{"formula": "TiSnS4", "sg": "I-4", "xc": "HSE06 hybrid DFT", "calculated band gap [eV]": 1.98}
{"formula": "HfSnS2Se2", "sg": "Pm", "xc": "rev-vdW-DF2", "calculated band gap [eV]": 0.00}
{"formula": "LaLu2Ag", "sg": "P4mm", "xc": "DFT (PBEsol)", "calculated band gap [eV]": 0.00}
{"formula": "rubidium hydride", "sg": "P63/mmc, hexagonal", "xc": "RS-DDH", "calculated band gap [eV]": 5.35, "experimental value": "RbH (Fm-3m): optical gap = 4.91 eV (at an unstated temperature, by optical transmission)"}
{"formula": "ZnKRbO2", "sg": "I4mm, tetragonal", "xc": "HISS", "calculated band gap [eV]": 4.08}
{"formula": "BiSeO", "sg": "I4/mmm, tetragonal", "xc": "WC", "calculated band gap [eV]": 0.23}
{"formula": "AlY3N", "sg": "Pm-3m, cubic", "case": "+1.6% biaxial strain in the (111) plane, other dimensions held", "xc": "r2SCAN+rVV10", "calculated band gap [eV]": 0.00}
{"formula": "GaInNAs", "sg": "Pm, monoclinic", "xc": "HISS", "calculated band gap [eV]": 0.00}
{"formula": "WNb3Si3Ge", "sg": "Pm", "xc": "HSE06 hybrid DFT", "calculated band gap [eV]": 0.00}
{"formula": "MoV2TaO6", "sg": "R3, rhombohedral", "case": "at 7.5 GPa", "xc": "r2SCAN+rVV10", "remark": "doubtful", "calculated band gap [eV]": 0.67}
{"formula": "CaTiPt2Ge", "sg": "I-4m2", "xc": "DFT (PBEsol)", "calculated band gap [eV]": 0.00}
{"formula": "MgCd3S2Se2", "sg": "R3m", "xc": "HISS", "calculated band gap [eV]": 1.34}
{"formula": "indium(I) bromide", "sg": "Cmcm, orthorhombic", "xc": "DFT (PBEsol)", "calculated band gap [eV]": 0.63, "experimental value": "band gap = 2.13 eV (single crystal, 2 K, wavelength-modulated absorption)"}
{"formula": "A-lanthanum oxide", "xc": "mBEEF", "calculated band gap [eV]": 4.38, "experimental value": "band gap = 6.0 eV"}
{"formula": "NbTi4S5Se5", "sg": "P3m1, trigonal", "xc": "rVV10", "calculated band gap [eV]": 0.00}
{"formula": "RbK4AgO2Te", "sg": "P4/mmm", "xc": "HSE06 hybrid DFT", "calculated band gap [eV]": 2.66}
{"formula": "gamma-nitrogen", "xc": "HSE06+D3", "calculated band gap [eV]": 9.08, "experimental value": "N2 (Pa-3): optical gap = 8.5 eV (film, 6 K, VUV absorption)"}
{"formula": "ZnPd2MgSr", "sg": "I-4m2, tetragonal", "xc": "HSE06 hybrid DFT", "calculated band gap [eV]": 0.00}
{"formula": "Ti2Hf", "sg": "P-62m, hexagonal", "case": "on the lattice of HfZr2", "xc": "HSE06 hybrid DFT", "calculated band gap [eV]": 0.00}
{"formula": "AlGaB2P4", "sg": "Amm2, orthorhombic", "xc": "DFT (PBEsol)", "calculated band gap [eV]": 0.59}
{"formula": "Nb3Ta2HfC6", "sg": "P4mm, tetragonal", "xc": "HSE03+SOC", "calculated band gap [eV]": 0.00}
{"formula": "Ta4MoW5", "sg": "P4/mmm", "xc": "HSE06 hybrid DFT", "calculated band gap [eV]": 0.00}
{"formula": "HfPb2Se4", "sg": "I4/mmm, tetragonal", "xc": "r2SCAN meta-GGA", "calculated band gap [eV]": 0.69}
{"formula": "SnZn2CuSr", "sg": "Imm2, orthorhombic", "xc": "HSE06 hybrid DFT", "calculated band gap [eV]": 0.00}